tetragonal Cu$_{3}$SbSe$_{4}$ (space group I-42m, No. 121) by HSEsol -> ΔE$_{f}$ -0.28 eV per atom; vs measured: formation enthalpy = -178.6 kJ/mol (298 K, EMF)
cubic Ba$_{4}$Ag$_{3}$Ge$_{20}$ (space group Pm-3n, No. 223) by r2SCAN -> ΔE$_{f}$ -0.30 eV per atom
Laves phase RbBi$_{2}$ by r2SCAN0 -> ΔE$_{f}$ -0.32 eV per atom
C15 LuRh2 (space group Fd-3m) by SCAN -> ΔE$_{f}$ -0.83 eV per atom
β-triniobium octabromide by HSE06 -> ΔE$_{f}$ -1.11 eV per atom
hexagonal Ti$_{5}$Ge$_{3}$ (space group P6$_{3}$/mcm, No. 193) by optB88-vdW -> ΔE$_{f}$ -0.68 eV per atom; vs measured: formation enthalpy = -0.723 eV per atom (give or take 0.052, by the third law with an estimated entropy, at 298 K, by Knudsen effusion mass spectrometry)
cubic perovskite cesium lead chloride by LDA -> ΔE$_{f}$ -1.65 eV per atom
AuSe (space group C2/m) by r2SCAN+D4 -> ΔE$_{f}$ -0.11 eV per atom; vs measured: formation enthalpy = -0.02 eV/atom (β, 298 K)
cubic Er$_{2}$CdS$_{4}$ (space group Fd-3m, No. 227) by r2SCAN+D3 -> ΔE$_{f}$ -1.97 eV per atom
L12 ScPt$_{3}$ (space group Pm-3m, No. 221) by HSE06, corrected for spin-orbit coupling -> ΔE$_{f}$ -1.14 eV per atom; vs measured: formation enthalpy = -380 kJ/mol
Ga2Sn2S5 (space group Pna21) by BEEF-vdW -> ΔE$_{f}$ -0.63 eV per atom
Ni3Si (space group Pm-3m) by revPBE+D3 -> ΔE$_{f}$ -0.58 eV per atom; vs measured: formation enthalpy = -149 kJ/mol (298 K)
hexagonal perovskite Ba$_{5}$Nb$_{4}$O$_{15}$ by revPBE -> ΔE$_{f}$ -2.76 eV per atom
BaV6O11 (space group P63/mmc) by revPBE -> ΔE$_{f}$ -2.27 eV per atom
minium (red lead) by revPBE -> ΔE$_{f}$ -0.91 eV per atom; vs measured: formation enthalpy = -1.064 eV/atom (red lead, 298 K)
trigonal iron(II) bromide (FeBr$_{2}$) (space group P-3m1, No. 164) by PBE -> ΔE$_{f}$ -0.43 eV per atom; vs measured: formation enthalpy = -249.8 kJ/mol (298 K)
calcite CaCO3 (space group R-3c) by vdW-DF2 -> ΔE$_{f}$ -2.47 eV per atom; vs measured: formation enthalpy = -1206.9 kJ/mol (limestone (calcite), 298.15 K)
Pt2Si (space group I4/mmm) by RPBE -> ΔE$_{f}$ -0.71 eV per atom; vs measured: formation enthalpy = -213 kJ/mol, or -0.737 eV/atom (298 K)
orthorhombic YNiAl$_{2}$ (space group Cmcm, No. 63) by HSEsol -> ΔE$_{f}$ -0.73 eV per atom
orthorhombic TlTaS$_{3}$ (space group Pnma, No. 62) by PBEsol -> ΔE$_{f}$ -0.81 eV per atom
celestine (strontium sulfate) (space group Pnma, No. 62) by HSE06+D3 -> ΔE$_{f}$ -2.42 eV per atom; vs measured: formation enthalpy = -1444 kJ/mol (celestine, 298 K)
niggliite (PtSn) by AM05 -> ΔE$_{f}$ -0.58 eV per atom; vs measured: formation enthalpy = -117.2 kJ/mol (298 K, direct calorimetry)
pyrite-type silicon diphosphide (space group Pa-3, No. 205) by MS2 -> ΔE$_{f}$ -0.16 eV per atom
tetragonal scheelite bismuth vanadate by r2SCAN -> ΔE$_{f}$ -2.12 eV per atom
alunite (KAl$_{3}$(SO$_{4}$)$_{2}$(OH)$_{6}$) by PBE -> ΔE$_{f}$ -1.82 eV per atom; vs measured: formation enthalpy = -5169.8 kJ/mol (alunite, 298 K, synthetic, almost stoichiometric)
CoFe2O4 (space group Imma) by PBE0 -> ΔE$_{f}$ -1.73 eV per atom; vs measured: CoFe2O4 (cubic, Fd-3m): formation enthalpy = -1088.7 kJ/mol (298 K)
iridarsenite (IrAs2) (space group P21/c) by r2SCAN-L -> ΔE$_{f}$ -0.48 eV per atom
SmPd2Al3 (space group No. 191) by HSEsol -> ΔE$_{f}$ -1.00 eV per atom
GaV4S8 (space group F-43m) by PBE -> ΔE$_{f}$ -0.93 eV per atom
rhombohedral chromium(III) sulfate (Cr$_{2}$(SO$_{4}$)$_{3}$) (space group R-3, No. 148) by r2SCAN -> ΔE$_{f}$ -1.73 eV per atom; vs measured: formation enthalpy = -2950 kJ/mol, or -1.799 eV/atom (hexagonal, 298 K)
orthorhombic K$_{3}$Cu$_{3}$Th$_{2}$S$_{7}$ (space group Cmcm, No. 63) by revPBE -> ΔE$_{f}$ -1.29 eV per atom
Fe2P-type Pt$_{2}$Ge (space group P-62m, No. 189) by PET-OMATPES (a learned potential that was trained on r2SCAN), at its own relaxed structure and not DFT's -> ΔE$_{f}$ -0.38 eV per atom